First-principles data

According to r2SCAN+D3(BJ), Al1 As2 Ga2 P1 (I-4m2) ((001)-plane biaxial strain: +1.6%) has a calculated smallest direct gap of 1.593 eV. According to vdW-DF2, Al2 B1 Ga3 P6 (Pmm2) has a calculated smallest direct gap of 1.075 eV. According to DFT (PBEsol), lithium hexafluorotantalate (Fm-3m) has a calculated smallest direct gap of 6.349 eV. At the HSE06 hybrid DFT level, pyrite-type silicon(IV) oxide (Pa-3) (6 GPa) shows a calculated smallest direct gap of 6.929 eV. Experiment gives SiO2 (P42/mnm) at ambient pressure an optical gap of 8.75 eV (single crystal, 290 K, optical absorption threshold).